alpha-krypton difluoride, pressurized to 8 GPa | DFT (LDA) | atomic volume: 13 Å3/atom
In2GaAlSb4 (space group I-4) | DFT-HSE06 | atomic volume: 32 Å3/atom
rhombohedral Ca2Pt3Cu (space group R-3m, no. 166) | DFT-r2SCAN | atomic volume: 18 Å3/atom
Ir10CoNi (space group I4/mmm) | DFT-HSE06 (remark: doubtful) | atomic volume: 14 Å3/atom
tetragonal Ta3Ni (space group P4/mmm, no. 123) | OFR2 | atomic volume: 16 Å3/atom
NbO (space group R-3m) | TM | atomic volume: 11 Å3/atom [experiment: NbO (Pm-3m): volume = 12.44 Å³/atom (diffraction)]
trigonal RbKZn2Sb2 (space group P-3m1, no. 164) | DFT (LDA) | atomic volume: 30 Å3/atom
monoclinic LaAuInGa2 (space group C2, no. 5) | DFT-HSE06 | atomic volume: 22 Å3/atom
rhombohedral KNaPbHgCl6 (space group R3, no. 146) | DFT-PBEsol | atomic volume: 28 Å3/atom
orthorhombic Ta2PtPd (space group Cmmm, no. 65), under biaxial strain of +0.5% in the (001) plane | DFT-r2SCAN | atomic volume: 16 Å3/atom
orthorhombic TaW2MoP4 (space group Amm2, no. 38) | PET-MAD-S 1.6 (machine-learned potential) | atomic volume: 15 Å3/atom
tetragonal Ca3ZnAg2 (space group P4/mmm, no. 123) | BLYP | atomic volume: 26 Å3/atom
monoclinic AlGa2P2Sb (space group Cm, no. 8), under biaxial strain of -1% in the (100) plane | AM05 | atomic volume: 23 Å3/atom
cubic ordered Mg0.5Cd0.5Sc (space group Fm-3m, no. 225) | BLYP | atomic volume: 23 Å3/atom
monoclinic Li2HgSnSeTe3 (space group Cm, no. 8), uniaxial strain ε = +0.8% along [010] | DFT-r2SCAN | atomic volume: 31 Å3/atom
tetragonal ordered Mg0.5Cd0.5Te (space group P-4m2, no. 115) | SG4 | atomic volume: 34 Å3/atom
monoclinic CaAuInGa (space group C2/m, no. 12), pressurized to 3 GPa | DFT-r2SCAN | atomic volume: 21 Å3/atom
tetragonal hafnium nitride iodide (space group P4/nmm, no. 129) | MACE-MPA-0+D3(BJ) (machine-learned potential) | atomic volume: 22 Å3/atom
tetragonal TiSiC2 (space group P-4m2, no. 115), uniaxial strain ε = +2% along [001] | DFT-r2SCAN | atomic volume: 12 Å3/atom
tetragonal aluminum monoxycarbide (space group I-42d, no. 122) | AM05 | atomic volume: 11 Å3/atom
WMoGeSi3 (space group Cm) | DFT-PBEsol | atomic volume: 14 Å3/atom
tetragonal nickel germanide (space group P4/nmm, no. 129), under biaxial strain of -3% in the (110) plane | DFT-PBEsol | atomic volume: 12 Å3/atom [experiment: unstrained NiGe (Pnma): volume = 13.40 Å³/atom (diffraction)]
Cu2ZnGeTe4 (space group I-4), -2% uniaxial strain along [100] | r2SCAN+D3(BJ)-ATM | atomic volume: 27 Å3/atom
tetragonal Hf2Ru (space group P4/mmm, no. 123) | DFT-HSE06 | atomic volume: 19 Å3/atom
tetragonal Ag2CuSiTe4 (space group I-42m, no. 121), uniaxial strain ε = +3% along [001] | r2SCAN+SOC | atomic volume: 29 Å3/atom
triclinic ZnCd3Sb4P4 (space group P1, no. 1) | DFT-r2SCAN | atomic volume: 26 Å3/atom
trigonal TlGa2Al3As6 (space group P3m1, no. 156) | HISS | atomic volume: 24 Å3/atom
GaAl2As2Sb (space group Cm) | rev-vdW-DF2 | atomic volume: 25 Å3/atom
CaPb3F8 (space group Pm-3m) | DFT-r2SCAN | atomic volume: 16 Å3/atom
C40 TiSi2 (space group P6222) | HISS | atomic volume: 14 Å3/atom [experiment: TiSi2 (Fddd): volume = 14.14 Å³/atom (diffraction)]
CaSiAs2 (space group I-42d) | TM | atomic volume: 23 Å3/atom
trigonal W2VSi2C5 (space group P3m1, no. 156) | DFT-HSE06 | atomic volume: 11 Å3/atom